DFT results

DFT-r2SCAN gives Co3MgC (Pm-3m) (on the lattice of Co3ZnC) (remark: doubtful: the run may have ended in a false, metastable or unconverged electronic or spin state) a net magnetic moment of 0.75 μB per atom.

DFT (LDA) predicts that FePtNi (I4mm) (+2.4% biaxial strain in the (110) plane, other dimensions held) has a net magnetic moment of 1.21 μB per atom.

DFT-PBEsol predicts that TiRe3S6Te2 (P3m1) has a net magnetic moment of 0.00 μB per atom.

rVV10 gives the Al-Co-Rh-Ni compound AlCoRhNi (Pmmm) a net magnetic moment of 0.55 μB per atom.

DFT-r2SCAN gives TiAl (Fd-3m) a net magnetic moment of 0.71 μB per atom.

EV93 gives CuCl3 (C2/m) (-2.4% uniaxial strain along [001]) a net magnetic moment of 0.00 μB per atom.

OFR2 gives the Ti-Pt-Au compound Ti3Pt2Au (P4/mmm) (with the lattice vectors of Sc3Pt2Au) a net magnetic moment of 0.44 μB per atom.

PBEsol+SOC predicts that the manganese iron nitride Mn2Fe2N (P4/mmm) has a net magnetic moment of 2.07 μB per atom.

DFT-HSE06 predicts that AlB2-type CrB2 (P6/mmm) (+1.5% shear strain between [1-100] and [11-20]) has a net magnetic moment of 0.78 μB per atom.

r²SCAN+rVV10 predicts that the Ni-Cu-Ga compound Ni2CuGa (P4/mmm) (with the lattice vectors of Pt2CuGa) has a net magnetic moment of 0.00 μB per atom.

DFT-PBEsol gives gamma′-Ni3Al ((001) plane strained biaxially by +1.6%, remaining dimensions unchanged) a net magnetic moment of 0.18 μB per atom. Experimentally, unstrained Ni3Al (L12, Pm-3m) has a saturation moment per atom of 0.0575 μB.

r²SCAN-L gives the lithium ruthenium fluoride LiRuF6 (P312) (+2.4% (0001) biaxial strain) a net magnetic moment of 0.38 μB per atom.

HLE17 predicts that the Pt-Co-Pd compound PtCo2Pd (P4mm) (with the lattice vectors of FeCo2Pd) has a net magnetic moment of 1.02 μB per atom.

DFT-r2SCAN predicts that Sc5Co4Ni (P4/mmm) has a net magnetic moment of 0.12 μB per atom.

SCAN gives the vanadium selenide VSe (P63/mmc) (+2% [0001] uniaxial strain) (remark: not the ground state) a net magnetic moment of 1.50 μB per atom.

rMS-RPBEl gives the iridium chromium gallium oxide Ir2CrGaO8 (Immm) a net magnetic moment of 0.10 μB per atom.

WC predicts that the Cr-Mn-Pt compound CrMn2Pt (P4/mmm) (remark: doubtful: the run may have ended in a false, metastable or unconverged electronic or spin state) has a net magnetic moment of 0.00 μB per atom.

OFR2 gives the Co-Rh compound CoRh (Amm2) (with the lattice vectors of FeCo) a net magnetic moment of 0.64 μB per atom.

HISS predicts that the Fe-Co-Pt-Ni compound FeCoPt2Ni4 (C222) has a net magnetic moment of 1.19 μB per atom.

DD-RSH-CAM gives GdOCl (P4/nmm) a net magnetic moment of 2.33 μB per atom.

DFT-PBEsol predicts that the Sr-Co-Ga compound SrCo3Ga2 (P6/mmm) (with the lattice vectors of SrIr3Ga2) has a net magnetic moment of 0.43 μB per atom.

DFT (LDA) gives inverse Heusler Mn2FeGa (F-43m) (remark: doubtful) a net magnetic moment of 0.29 μB per atom. Experimentally, Mn2FeGa (tetragonal Heusler (D0_22-type), I4/mmm) has a saturation moment per atom of 0.1775 μB (5 K, magnetometry).

PBEsol+SOC predicts that B2 MnPd (Pm-3m) (+5.4% shear strain between [110] and [001]) (remark: not the ground state) has a net magnetic moment of 2.20 μB per atom.

DFT-HSE06 predicts that the vanadium gallium fluoride VGaF6 (R-3) (+1.5% (0001) biaxial strain) has a net magnetic moment of 0.25 μB per atom.

DFT-PBEsol gives cubic Fe3O4 (+1.5% [001] uniaxial strain) a net magnetic moment of 0.86 μB per atom. When unstrained Fe3O4 (inverse spinel, Fd-3m) is measured, the saturation moment per atom is 0.57 μB.

OFR2 gives L12 MnPt3 ((111) plane strained biaxially by +2%, remaining dimensions unchanged) a net magnetic moment of 1.08 μB per atom. In the lab, MnPt3 (Pm-3m) shows a net moment of 1.01 μB/atom (give or take 0.08, on a bulk sample).

vdW-DF2 gives the Co-Mn compound CoMn (Pm-3m) a net magnetic moment of 2.03 μB per atom.

optB86b-vdW gives Fe5NiGa2 (I4/mmm) (-3% biaxial strain in the (100) plane) a net magnetic moment of 1.45 μB per atom.

DFT-PBEsol predicts that the manganese iron gold carbide Mn3FeAu2C2 (Pm) has a net magnetic moment of 1.12 μB per atom.

WC predicts that the nickel gold silicide Ni2AuSi (P4/mmm) (with the lattice vectors of Ni2AuGa) (remark: doubtful) has a net magnetic moment of 0.00 μB per atom.

PBEsol+SOC predicts that the lanthanum cobalt germanide LaCoGe (P4/nmm) has a net magnetic moment of 0.21 μB per atom.

r²SCAN+rVV10 predicts that the vanadium telluride VTe2 (P-6m2) ((0001) plane strained biaxially by +2%, remaining dimensions unchanged) has a net magnetic moment of 0.33 μB per atom.